Compound & Space group & System & Functional & Remark & Result & lab value \\
\hline
B2 Li12 O16 P6 & No. 4 & - & r²SCAN with independent particles and HSE06's gap, at 589 nm & - & double refraction at 589 nm (if that is longer than the direct-gap wavelength) 0.371; refractive index n at 589 nm (below the direct band gap) 1.96 & - \\
anticotunnite Li$_2$O & - & - & Boltzmann equation in the hybrid HSE06 & - & ratio of coherences' conductivity κ$_C$ to total lattice thermal conductivity at 300 K (Boltzmann equation, HSE06) 31.11 %; lattice thermal conductivity anisotropy ratio κ$_{max}$/κ$_{min}$ at 300 K (BTE, HSE06) 1.18; lattice contribution to the thermal conductivity at 300 K, minimized over direction (Boltzmann equation, HSE06 hybrid functional) 3.50 W/(m K); average fractional linewidth Γ/ω at T = 300 K from the HSE06 phonon BTE 7.45 %; direction-averaged lattice thermal conductivity κ$_{lat}$ at 300 K from the HSE06 phonon BTE 3.84 W/(m K); average lattice thermal conductivity at 300 K for a grain size of 20 nm (HSE06) 3.1 W/(m K) & - \\
zinc-blende AgCl & - & treated as non-magnetic & r²SCAN & - & crystal density 4.43 g cm⁻³; E$_{coh}$ 2.66 eV atom⁻¹ & AgCl (Fm-3m): cohesive energy = 545 kJ/mol (heats of formation); AgCl (cerargyrite, Fm-3m): density = 5.556 g/cm³ \\
NaLiBrCl & R3m & - & r²SCAN & - & modulus of elasticity in shear 15 GPa; Young's modulus of elasticity 38 GPa & - \\
Cu1 Ir1 Li1 Rh1 Sn2 Zr2 & No. 160 & - & HSE & - & calculated E$_g$ 0.9 eV & - \\
Al1 Mn1 O5 Ta1 & No. 2 & - & a learned potential, harmonic, on a structure that the potential relaxed and DFT didn't & - & MLIP-predicted lowest ω$_{opt}$(Γ) (< 0 if imaginary) 54 cm-1; highest Γ-point phonon frequency without LO-TO splitting (machine-learning potential) 966 cm-1; lowest vibrational wavenumber among modes that double the unit cell (machine-learned force field, negative when imaginary) 24 cm-1; most negative phonon frequency (MLIP, 0 if no imaginary modes) 0 cm-1; upper limit of the phonon spectrum predicted by an ML potential 993 cm-1; MLIP-predicted mean phonon wavenumber 392 cm-1 & - \\
SrMnO3 & Pm-3m & - & r²SCAN & - & magnetization M 0.0 μB/atom & - \\
PdS2 & P-3m1 & - & HSE06+D3 & - & average volume per atom 16 Å^3/atom & PdS2 (Pbca): volume = 18.99 Å³/atom (diffraction) \\
N1 Ti3 Zn1 & No. 221 & - & GGA-PBEsol & - & formation energy per atom -1.0 eV atom⁻¹ & - \\
Cs1 Cu3 S2 & No. 164 & - & r²SCAN & - & average volume per atom 27 Å^3/atom & - \\
O12 Sr4 Ta3 V1 & No. 229 & - & r²SCAN & - & modulus of elasticity in shear 99 GPa; Young's modulus of elasticity 250 GPa & - \\
B7 N5 O3(10$\bar{1}$7) & No. 160 & - & r²SCAN & may be polar & surface energy σ 2.0 J/m2 & - \\
Co1 N1 Sr1 & No. 123 & - & r²SCAN & - & bulk elastic modulus 91 GPa & - \\
Ba2CaBi2 & Cmc21 & - & r²SCAN+rVV10 & - & magnetization M 0.0 μB/atom & - \\
SiTeSe & P21/c & carriers: electrons & HSE06 with spin-orbit coupling where it matters, over all directions & - & effective mass of electrons 0.90 m0 & - \\
Al1 Cu2 Li1 & No. 225 & - & r²SCAN & - & average volume per atom 12 Å^3/atom & - \\
SrNiO3 & C2/m & temperature: 300 & Boltzmann equation in PET-MAD, on a structure that the potential relaxed and DFT didn't & - & direction-averaged lattice thermal conductivity at 300 K from the phonon BTE with a machine-learning interatomic potential 2.38 W/(m K); lattice thermal conductivity (LTC) along the highest-LTC direction, MLFF-based BTE, 300 K 3.20 W/(m K); LTC in the most thermally resistive direction at 300 K from the phonon Boltzmann equation with MLIP force constants 1.78 W/(m K); κ$_{ph}$ anisotropy ratio (max/min, 300 K, MLFF + BTE) 1.80; average isotopically pure lattice thermal conductivity at 300 K (BTE, machine-learning potential) 2.39 W/(m K); phonon ⟨Γ/ω⟩ at 300 K (MLIP, BTE) 3.34 % & - \\
Sc8Sb7Te & Fm-3m & - & r²SCAN+rVV10 & - & bulk elastic modulus 73 GPa & - \\
C1 Hf4 N3 & No. 221 & spin-orbit: if heavy & the bands' velocities (r²SCAN, with PBEsol's spin-orbit correction) & - & Drude plasma energy at the r2SCAN level, with any correction for the spin-orbit interaction 7.48 eV & - \\
As1 Os3 P5 Ru3 Ti6 & No. 157 & - & r²SCAN & - & formation energy per atom -0.9 eV atom⁻¹ & - \\
Cs1 Cu1 O1 & No. 142 & temperature: 300 & Boltzmann equation in PET-MAD, on a structure that the potential relaxed and DFT didn't & - & fractional contribution of the wave-like channel to κ$_{ph}$ at T = 300 K from the BTE using a machine-learning potential (MLP) 35.85 %; four-phonon scattering rate normalized to the total rate for heat-carrying phonons at 300 K (BTE with MLP force constants) 18.7 %; MFP below which phonons contribute 50% of κ$_{lat}$ at 300 K (ML potential, BTE) 10.9 nm; a-axis lattice thermal conductivity at 300 K (BTE, machine-learned potential) 0.54 W/(m K); BTE-calculated LTC along the b axis at 300 K using a machine-learning force field (MLFF) 0.54 W/(m K); c-axis κ$_{lat}$ at 300 K from Boltzmann transport with a machine-learned force field 0.75 W/(m K) & - \\
F6 Li3 U1 & No. 63 & - & HSE & - & average volume per atom 11 Å^3/atom & - \\
Ga6 Pd1 Pt2 & No. 164 & - & r²SCAN & - & formation energy per atom -0.6 eV atom⁻¹ & - \\
Ir1 S2 Sc1 Se1 & No. 62 & - & HSE06+D3 & - & average volume per atom 17 Å^3/atom & - \\